DFT results

According to DFT (r2SCAN), W3Cu2 (space group I4/mmm) has a lowest zone-centre optic mode frequency (negative when imaginary) of 103.8 cm⁻¹.
At the DFT-PBEsol level, CoAs2O6 (space group P-31m, #162) (remark: not the ground state) shows a lowest zone-centre optic mode frequency (negative when imaginary) of 170.1 cm⁻¹.
According to HSE06+D3(BJ), PbCa2Br6 (space group C2/m, #12) has a lowest zone-centre optic mode frequency (negative when imaginary) of 12.72 cm⁻¹.
At the DFT (LDA) level, K2SiH6 (space group Fm-3m, #225) shows a lowest zone-centre optic mode frequency (negative when imaginary) of 146.0 cm⁻¹.
At the hybrid DFT (HSE06) level, ZrCu2P2 (space group P-3m1, #164) (+3% axial strain in the [0001] direction) shows a lowest zone-centre optic mode frequency (negative when imaginary) of 110.6 cm⁻¹.
At the r2SCAN+rVV10 level, Sn3TeSe5 (space group R3, #146) (+1.5% biaxial strain parallel to (0001)) shows a lowest zone-centre optic mode frequency (negative when imaginary) of 58.66 cm⁻¹.
At the MACE-MPA-0 (machine-learned potential) level, Sr3Al2Se6 (space group I4/mmm) shows a lowest zone-centre optic mode frequency (negative when imaginary) of 37.16 cm⁻¹.
At the rVV10 level, Al2C (space group P63/mmc) shows a lowest zone-centre optic mode frequency (negative when imaginary) of 90.22 cm⁻¹.
At the PET-OMat-S (machine-learned potential) level, Ta3NbW2C3 (space group P3m1) shows a lowest zone-centre optic mode frequency (negative when imaginary) of 48.50 cm⁻¹.
At the DFT-PBEsol level, wurtzite ZnO (space group P6_3mc, #186) shows a lowest zone-centre optic mode frequency (negative when imaginary) of 94.74 cm⁻¹, an average κL at room temperature of 48.71 W/mK, a κL (⊥ c, 300 K) of 46.80 W/mK, a κL along the c axis at room temperature of 52.52 W/mK and a κl,avg (300 K, no isotope scattering) of 54.20 W/mK. In experiments on it, the thermal conductivity is 54 W/(m K) (300 K, handbook value), the thermal conductivity is 60 W/(m K) (wurtzite, in the basal plane) and the thermal conductivity is 54 W/(m K) (single crystal, along c, 300 K).
At the HISS level, Mg2GeO4 (space group Imma, #74) (+2% axial strain in the [001] direction) shows a lowest zone-centre optic mode frequency (negative when imaginary) of 163.7 cm⁻¹.
According to DFT-PBEsol, Heusler SnCo2Mn ((001) biaxial strain, ε∥ = +3%, ε⊥ = 0) has a lowest zone-centre optic mode frequency (negative when imaginary) of 180.1 cm⁻¹.
According to hybrid DFT (HSE06), AlWO4 (space group Cmmm, #65) (-2% biaxial strain parallel to (001)) has a lowest zone-centre optic mode frequency (negative when imaginary) of 142.9 cm⁻¹.
According to PET-OMat-S+D3(BJ) (machine-learned potential), β-GaSe (-0.75% axial strain in the [1-100] direction) has a lowest zone-centre optic mode frequency (negative when imaginary) of 18.23 cm⁻¹.
According to PET-OMat-S (machine-learned potential), CaYZn2Ga4 (space group Amm2) has a lowest zone-centre optic mode frequency (negative when imaginary) of 72.57 cm⁻¹.
At the MACE-MPA-0 (machine-learned potential) level, Zr4AgGa (space group I422) (-2.4% uniaxial strain along [100], other dimensions held) shows a lowest zone-centre optic mode frequency (negative when imaginary) of 57.55 cm⁻¹.
At the MACE-MPA-0 (machine-learned potential) level, CuGaAl (space group F-43m) shows a lowest zone-centre optic mode frequency (negative when imaginary) of 169.1 cm⁻¹.
At the DFT-PBEsol level, ordered ScP0.25As0.75 (space group Cmmm, #65) (-1.5% axial strain in the [010] direction) shows a lowest zone-centre optic mode frequency (negative when imaginary) of 117.2 cm⁻¹.
At the hybrid DFT (HSE06) level, Re3Si4 (space group I4/mmm, #139) (at p = 16 GPa) shows a lowest zone-centre optic mode frequency (negative when imaginary) of 75.98 cm⁻¹.
At the DFT-PBEsol level, L12 Cu3Pd (at p = 3 GPa) shows a lowest zone-centre optic mode frequency (negative when imaginary) of 158.9 cm⁻¹.
According to hybrid DFT (HSE06), Li3AsSe3S (space group Cm, #8) has a lowest zone-centre optic mode frequency (negative when imaginary) of 63.81 cm⁻¹.
According to DFT-PBEsol, IrAgCu2Al4 (space group Cmm2) has a lowest zone-centre optic mode frequency (negative when imaginary) of 75.06 cm⁻¹, an electron-phonon coupling strength λ of 0.533 and a conduction-electron mean free path at room temperature of 5.810 nm.
At the DFT (r2SCAN) level, Bi2O2Te (space group I4/mmm) shows a lowest zone-centre optic mode frequency (negative when imaginary) of 20.51 cm⁻¹.
At the DFT-PBEsol level, Tl2SnZn2Te4 (space group C2/m) shows a lowest zone-centre optic mode frequency (negative when imaginary) of 31.24 cm⁻¹.